DFT results

cubic europium(II) fluoride by HSEsol (remark: of the electrons alone, at long wavelengths) -> refractive index n 1.58, optical anisotropy Δn 0.000; vs experiment: refractive index = 1.555 (fluorite)
zircon-type BVO by B3LYP -> calculated energy gap 4.32 eV
CoTa2O6 (P42/mnm) by revPBE -> heat of formation -2.22 eV/atom
BaGa4Se7 (BGSe) (Pc) by HSEsol -> lattice parameter a 7.602 Å, b lattice parameter 6.500 Å, length of lattice vector c 14.698 Å, lattice parameter β 120.92 °; vs experiment: a = 7.625, b = 6.511, c = 14.702 Å (X-ray diffraction, on the paper's own axes)
braunite (Mn7SiO12) by PBE+D3 (remark: D3 may have made this false) -> atomic volume 10.5 Å³ per atom; vs experiment: volume = 10.33 Å³/atom (diffraction)
β-lead dioxide by MS2 -> atomic volume 14.2 Å³ per atom; vs experiment: volume = 13.88 Å³/atom (diffraction)
OsSe2 (osmium diselenide) (Pa-3) by DFT-PBE -> lattice parameter a 6.009 Å; vs experiment: a = 5.93 Å (C2 (pyrite type))
T′-neodymium cuprate by DFT-PBEsol -> lattice parameter a 3.922 Å, length of lattice vector c 12.203 Å; vs experiment: a = 3.944 Å (tetragonal)
cubic perovskite STO by MACE-MPA-0 (a learned potential that was trained on PBE), at its own relaxed structure and not DFT's -> atomic volume 12.3 Å³ per atom; vs experiment: volume = 11.91 Å³/atom (diffraction)
β-UO3 (P21) by r2SCAN0 -> calculated energy gap 4.35 eV; vs experiment: band gap = 2.17 eV (experimental value quoted from Idriss)
Na2ZnGe2S6 (Cc) by rVV10 -> heat of formation -0.74 eV/atom
LiSrBO3 (P2_1/c), structure relaxed at the r²SCAN level by DD-r2SCANH with spin-orbit coupling -> calculated energy gap 8.29 eV; vs experiment: LiSrBO3 (P21/c): optical gap = 5.81 eV (powder, sol-gel phosphor host, Gd-doped samples studied, diffuse reflectance)
Zn2Mo3O8 (P6_3mc), after r2SCAN+U structural relaxation by r2SCAN+U with independent particles and HSE06's gap, where absorption reaches 1 per μm -> calculated E_g (optical) 2.92 eV; vs experiment: band gap = 1.75 eV (polar hexagonal A2Mo3O8 (kamiokite type), single crystal, optical transmittance)
Mn3Ta2O8 (I4_1/a) by optB88-vdW (remark: in its own antiferromagnetic order) -> total magnetic moment per atom 0.00 μB/atom
filled skutterudite CeRu4Sb12 by BLYP -> atomic volume 25.9 Å³ per atom
CsLaP4O12 (P2_1) by vdW-DF3-opt2 -> atomic volume 16.4 Å³ per atom; vs experiment: volume = 16.23 Å³/atom (293 K, diffraction)
NaB3O5 (sodium triborate) (P2_1/c) by r2SCANh -> calculated E_g^dir 6.87 eV
chiolite (Na5Al3F14) by PBE0 -> calculated energy gap 9.77 eV
beta-germanium nitride (P6_3/m) by MS2 -> lattice parameter a 8.051 Å, length of lattice vector c 3.085 Å; vs experiment: a = 8.038, c = 3.074 Å (β)
Heusler Ni2NbSn by r2SCAN0 -> atomic volume 14.2 Å³ per atom; vs experiment: volume = 14.58 Å³/atom (diffraction)
LuN (lutetium nitride) (Fm-3m) by optB88-vdW -> calculated energy gap 0.00 eV; vs experiment: band gap = 1.55 eV (rock-salt)
BaHgS2 (Pmc2_1), r2SCAN+rVV10 optimized structure by G0W0 from PBE -> calculated E_g^dir 2.08 eV
B2 ruthenium aluminide by vdW-DF2 -> incompressibility 176 GPa; vs experiment: bulk modulus = 208 GPa
orthorhombic BeSiN2 (Pna21) by rev-vdW-DF2 -> calculated energy gap 5.14 eV